Within DFT-r2SCAN, Mg2Cu3As (space group R-3m) is found to have a lattice parameter a of 5.026 Å, a c-axis lattice parameter of 12.17 Å, a volumetric mass density of 5.877 g/cm3 and an average nearest-neighbour interatomic distance of 2.638 Å. CuHg2BSe4 (space group I-4) was studied in DFT-HSE06, where its computed band gap equals 0.77 eV. Within MS0, GaAl2P3 (space group P3m1) (at 2 GPa) is found to have a computed direct band gap of 2.810 eV. Within DFT-PBEsol, monoclinic Be2Zn2Te3S (space group Cm) is found to have a mean electronic dielectric constant ε∞ of 7.938 and a n_avg (long-wavelength limit, mean over directions) of 2.817. Within rMS-RPBEl, hexagonal YPt2Al (space group P63/mmc) is found to have a density of states within about 0.2 eV of the Fermi energy of 0.510 states/eV per atom. trigonal Hf2TiS6 (space group P-3m1) (biaxially strained by +2% in the (0001) plane, cell otherwise fixed) was studied in DD-RSH-CAM, where its computed direct band gap equals 1.762 eV. orthorhombic Mg3CdO4 (space group Cmmm) (at 15 GPa) was studied in r2SCAN+rVV10, where its volume equals 9.5 Å³ per atom. Within BEEF-vdW, orthorhombic Zn4Te3Se (space group Amm2) is found to have a volume of 30.2 Å³ per atom. Within DFT-PBEsol, tetragonal NiAu4Cd (space group P4/mmm) is found to have a volume of 16.2 Å³ per atom. Within DFT-r2SCAN, cubic Ba2AlNbO6 (space group Fm-3m) (uniaxial [111] strain of +2%) is found to have a static dielectric constant ε0 of 31.6. orthorhombic Sn3CdO4 (space group Amm2) was studied in vdW-DF3-opt2, where its computed band gap equals 0.00 eV. Within PET-OMat-S (machine-learned potential), HfAuCu4 (space group F-43m) (+1% biaxial strain in the (001) plane) is found to have a lowest zone-center optical phonon frequency (negative if imaginary) of 92.60 1/cm. Within DFT-HSE06, CaAg2SiSeS3 (space group P1) is found to have a computed band gap of 1.58 eV. Within DFT-r2SCAN, orthorhombic ZrRh (space group Pnma) (constrained to the ZrAl lattice) is found to have an EPC constant λ of 0.526 and an electron mean free path at 300 K of 3.988 nm. Within DFT-PBEsol, orthorhombic Ti5VNiPd (space group Pmm2) (remark: without LO-TO splitting) is found to have an ω_max(Γ) of 321 1/cm. Within r2SCANh, rhombohedral Pb7S2SeTe4 (space group R3m) is found to have a computed band gap of 1.12 eV. CaMg2Ag2 (space group I4/mmm) was studied in DFT-r2SCAN, where its lattice parameter a equals 4.303 Å, its c-axis lattice parameter equals 12.56 Å, its volumetric mass density equals 4.347 g/cm3, its average nearest-neighbour interatomic distance equals 2.868 Å, its smallest first-neighbour distance of silver equals 2.708 Å and its longest center-to-vertex distance in the Ag coordination polyhedron equals 2.797 Å. NbS (space group P-6m2) was studied in DFT-PBEsol, where its room-temperature resistivity equals 16.0 uOhm cm. InAl3Sb2As2 (space group Amm2) was studied in DFT-PBEsol (remark: doubtful: the gap is so narrow that the bands may be inverted), where its hole effective mass (harmonic mean over directions) equals 0.107 m_e. HfTaB4 (space group Immm) was studied in DFT-r2SCAN, where its room-temperature resistivity equals 7.3 uOhm cm. Within DFT-PBEsol, rhombohedral ZnHfO3 (space group R3c) (uniaxial [1-100] strain of +1.5%, laterally clamped) (remark: without LO-TO splitting) is found to have an ω_max(Γ) of 733 1/cm. Within B1WC, tetragonal InAl2P2As (space group I-4m2) (constrained to the GaAl2P2As lattice) is found to have a computed direct band gap of 2.503 eV. Within DFT-PBEsol, rhombohedral Ba2AgCu (space group R3m) (-1% biaxial strain parallel to (11-20)) is found to have a lowest zone-center optical phonon frequency (negative if imaginary) of 48.12 1/cm. Within AM05, chalcopyrite CuInS2 (space group I-42d) (-3% biaxial strain in the (100) plane) (remark: without LO-TO splitting) is found to have an ω_max(Γ) of 328 1/cm. When unstrained CuInS2 (I-42d) is measured, the highest zone-centre phonon is 328 cm⁻¹ (infrared spectroscopy). rhombohedral KLaIn2I6 (space group R3) was studied in PET-OMAD-S+D3(BJ) (machine-learned potential) (remark: doubtful: it relaxed to a cell whose proportions differ from the given one's by over 8%), where its lowest zone-center optical phonon frequency (negative if imaginary) equals 15.95 1/cm. Within DFT-HSE06, trigonal In3BN3P (space group P3m1) (+2% biaxial strain parallel to (11-20)) is found to have a strain energy of 9.717 meV per atom and a ⟨σ∥⟩ (tension positive) of 5.433 GPa. tetragonal Mn2FeOsSi8 (space group I4/mmm) was studied in DFT (LDA), where its computed band gap equals 0.00 eV. Within DFT-HSE06, orthorhombic LaLuO3 (biaxially strained by +2% in the (001) plane, cell otherwise fixed) is found to have a computed direct band gap of 6.163 eV. Experimentally, unstrained LaLuO3 (perovskite, Pnma) has an optical gap of 5.6 eV. Within DFT (LDA), cubic Cu3NiAl8 (space group Pm-3m) is found to have a volume of 15.1 Å³ per atom. trigonal WTi5N3 (space group P3m1) was studied in DFT-PBEsol, where its formation energy per atom equals -1.20 eV/atom. cubic LaScGa2 (space group Fm-3m) was studied in DFT (LDA), where its formation energy per atom equals -0.56 eV/atom. trigonal LiMgTeI (space group P3m1) was studied in PET-OMAD-S (machine-learned potential), where its elastic constant C44 equals 7.43 GPa, its Poisson's ratio (Hill) equals 0.315, its longitudinal sound speed in the polycrystalline material equals 3.064 km s⁻¹, its shear sound speed (polycrystalline) equals 1.591 km s⁻¹ and its ΘD (elastic) equals 171.2 K.